Computed values

formula & symmetry & case & method & result & observed \\
\hline
tetragonal PtCuS$_{2}$ & I4$_{1}$/amd, tetragonal & - & r2SCAN+rVV10 & mean atomic volume 15.4 Å^3/atom & - \\
orthorhombic MoV (114) & Imma, orthorhombic & - & r²SCAN & work function φ 4.26 eV & - \\
monoclinic CoLuC (110) & P2$_{1}$/c, monoclinic & spin-restricted & PBEsol & work function φ 3.03 eV & - \\
monoclinic La$_{2}$PNSe$_{4}$ & P2$_{1}$, monoclinic & - & r2SCAN+rVV10 & ρ$_{calc}$ 5.66 g/cm^3; ΔE vs. competing phases 96 meV atom⁻¹ & - \\
tetragonal MoCu$_{2}$O$_{5}$ & I4$_{1}$/a, tetragonal & - & r2SCAN+U & magnetic moment 0.00 Bohr magnetons per atom & - \\
triclinic AlSrO$_{2}$F & P1, triclinic & - & r²SCAN & ρ$_{calc}$ 3.81 g/cm^3; ΔE vs. competing phases 65 meV atom⁻¹; cohesive energy of the solid 5.93 eV per atom & - \\
monoclinic Ni$_{2}$YLaTe$_{5}$ & C2, monoclinic & - & r2SCAN+rVV10 & ρ$_{calc}$ 7.00 g/cm^3; ΔE vs. competing phases 56 meV atom⁻¹; cohesive energy of the solid 4.46 eV per atom; density of states at the Fermi level 0.25 per eV per atom & - \\
trigonal PdZrB & P$\bar{3}$m1, trigonal & - & r²SCAN & ρ$_{calc}$ 8.20 g/cm^3; ΔE vs. competing phases 225 meV atom⁻¹; cohesive energy of the solid 6.03 eV per atom; density of states at the Fermi level 0.34 per eV per atom & - \\
orthorhombic W$_{2}$Ge & Pmma, orthorhombic & - & r²SCAN & E$_{form}$ 0.10 eV per atom & - \\
orthorhombic AlFe$_{2}$ThC & Cmcm, orthorhombic & - & r²SCAN & E$_{form}$ -0.23 eV per atom & - \\
tetragonal Mn$_{4}$Li$_{2}$NaN$_{3}$S & P4mm, tetragonal & - & HSE06 & calculated energy band gap 0.00 eV & - \\
monoclinic GaNi$_{2}$Mn$_{2}$As & P2$_{1}$/m, monoclinic & - & r²SCAN & mean atomic volume 13.6 Å^3/atom & - \\
cubic AlRuFeTa & F$\bar{4}$3m, cubic & - & r2SCAN+rVV10 & mean atomic volume 13.6 Å^3/atom & - \\
triclinic Cu$_{2}$CSe$_{3}$ & P$\bar{1}$, triclinic & - & r2SCAN+rVV10 & mean atomic volume 19.1 Å^3/atom & - \\
tetragonal TeClF$_{3}$ & P4$_{1}$, tetragonal & - & r2SCAN+rVV10 & ρ$_{calc}$ 3.38 g/cm^3; ΔE vs. competing phases 48 meV atom⁻¹; cohesive energy of the solid 3.15 eV per atom & - \\
hexagonal RuCr$_{2}$S$_{5}$ & P6$_{3}$/mmc, hexagonal & - & r2SCAN+rVV10 & E$_{form}$ -0.72 eV per atom & - \\
Na8CeZr3O12 & C2 & gap: HSE06, wavelength: 589, thickness: 500 & r2SCAN with independent particles and HSE06's gap, at long wavelengths & independent-particle refractive index in the long-wavelength limit 1.80; long-wavelength birefringence in the independent-particle approximation 0.082 & - \\
Ba4Zn3Fe2Si3O16 & P21 & - & HSE06 & calculated energy band gap 4.47 eV & - \\
orthorhombic VNb$_{2}$S$_{4}$ & Pbcm, orthorhombic & - & r2SCAN+rVV10 & magnetic moment 0.00 Bohr magnetons per atom & - \\
Pd2InF7 & C2221 & - & r²SCAN & calculated energy band gap 1.75 eV & - \\
monoclinic LaCCl & C2/m, monoclinic & - & r2SCAN+rVV10 & intraband plasma frequency maximised over crystal directions 4.79 eV; RMS Fermi velocity v$_{F}$,rms 5.56 10⁵ m/s; resistivity–mean free path product 26.3 10⁻¹⁶ Ω m²; ρ$_{0λ}$ along the optimal transport axis 13.8 10⁻¹⁶ Ω m²; signed spin polarisation of the current (majority +, minority −) 0.00 % & - \\
NaCl-type thorium mononitride & - & - & LDA & B$_{0}$ 201 GPa & bulk modulus 175 GPa (high-pressure X-ray diffraction) \\
trigonal AlSc$_{2}$La$_{3}$O$_{9}$ & P$\bar{3}$c1, trigonal & - & r²SCAN & magnetic moment 0.00 Bohr magnetons per atom & - \\
rhombohedral Pb$_{2}$PoS & R$\bar{3}$m, rhombohedral & - & r2SCAN+rVV10 & mean atomic volume 31.2 Å^3/atom & - \\